Simulation summary

[r2SCAN, from the optical spectrum] Mg2Ga2Al (I4/mmm): plasma frequency of the conduction electrons = 7.90 eV
[r2SCAN, from the optical spectrum] beta-LiSn (I41/amd): plasma frequency of the conduction electrons = 4.84 eV
[r2SCAN, from the optical spectrum] HfSb (P2_13): plasma frequency of the conduction electrons = 4.10 eV
[r2SCAN, from the optical spectrum] Sr2Mg2Rh (P2_1/m): plasma frequency of the conduction electrons = 2.98 eV
[r2SCAN, from the optical spectrum] Li4AgH3 (P3m1): plasma frequency of the conduction electrons = 4.28 eV
[r2SCAN, from the optical spectrum] CaGe4Sb3Te2 (R-3m): plasma frequency of the conduction electrons = 3.56 eV
[r2SCAN+rVV10, from the optical spectrum] Y2BiThO4 (P4/mmm): plasma frequency of the conduction electrons = 3.97 eV
[r2SCAN, from the optical spectrum] LiMgIn2 (P4/mmm), wavelength: 225, thickness: 10: plasma frequency of the conduction electrons = 8.16 eV
[r2SCAN+rVV10, from the optical spectrum] Hg4TaCl6 (Pm), wavelength: 633, thickness: 10: plasma frequency of the conduction electrons = 3.86 eV
[r2SCAN+rVV10, from the optical spectrum] ThZnGa (Immm): plasma frequency of the conduction electrons = 3.34 eV
[r2SCAN, from the optical spectrum] Heusler ScNi2Ga: plasma frequency of the conduction electrons = 5.38 eV
[PBEsol, from the optical spectrum] TaVP (Pnma), wavelength: 450, thickness: 10: plasma frequency of the conduction electrons = 4.19 eV
[r2SCAN, from the optical spectrum] KTlC4 (P-3m1): plasma frequency of the conduction electrons = 3.16 eV
[r2SCAN+rVV10, from the optical spectrum] zirconium(I) iodide (P4/nmm): plasma frequency of the conduction electrons = 3.12 eV
[r2SCAN, from the optical spectrum] strontium digallide (P6/mmm): plasma frequency of the conduction electrons = 3.90 eV
[r2SCAN, from the optical spectrum] YAsS (P4/nmm): plasma frequency of the conduction electrons = 5.29 eV
[r2SCAN+rVV10, from the optical spectrum] NaTlBi2 (Fm-3m): plasma frequency of the conduction electrons = 6.03 eV
[r2SCAN+rVV10, from the optical spectrum] Pt2Zn2SnSb (P-4m2): plasma frequency of the conduction electrons = 6.75 eV
[r2SCAN, from the optical spectrum] ZrGeSb (Pnma): plasma frequency of the conduction electrons = 3.46 eV
[PBEsol, from the optical spectrum] rutile-type iridium(IV) oxide, wavelength: 633, thickness: 200: plasma frequency of the conduction electrons = 3.95 eV
[r2SCAN+rVV10, from the optical spectrum] Ba2Pt3 (Cmce): plasma frequency of the conduction electrons = 2.52 eV
[r2SCAN, from the optical spectrum] CaPd2Tl (Fm-3m): plasma frequency of the conduction electrons = 6.42 eV
[r2SCAN+rVV10, from the optical spectrum] Na5In2S2 (Cmcm): plasma frequency of the conduction electrons = 3.70 eV
[r2SCAN, from the optical spectrum] moncheite (platinum ditelluride): plasma frequency of the conduction electrons = 4.29 eV; vs expt.: plasma energy = 3.43 eV (in the basal plane, 10 K, Drude-Lorentz fit to infrared conductivity)
[r2SCAN, from the optical spectrum] Li8AlN (P3m1): plasma frequency of the conduction electrons = 5.14 eV
[r2SCAN, from the optical spectrum] LiAl2 (Fd-3m): plasma frequency of the conduction electrons = 6.16 eV
[r2SCAN+rVV10, from the optical spectrum] rock-salt InSb (Fm-3m): plasma frequency of the conduction electrons = 7.80 eV
[r2SCAN, from the optical spectrum] YScCo4Ge2Si2 (P4/mmm): plasma frequency of the conduction electrons = 3.72 eV
[r2SCAN+rVV10, from the optical spectrum] Rb2Au3Tl (Pmma): plasma frequency of the conduction electrons = 1.89 eV
[PBEsol, from the optical spectrum] ThCoSi (I4_1md), wavelength: 633, thickness: 10: plasma frequency of the conduction electrons = 2.29 eV
[PBEsol, from the optical spectrum] LiMg2In2 (Cmcm), wavelength: 300, thickness: 10: plasma frequency of the conduction electrons = 6.45 eV
[r2SCAN, from the optical spectrum] potarite (PdHg): plasma frequency of the conduction electrons = 6.70 eV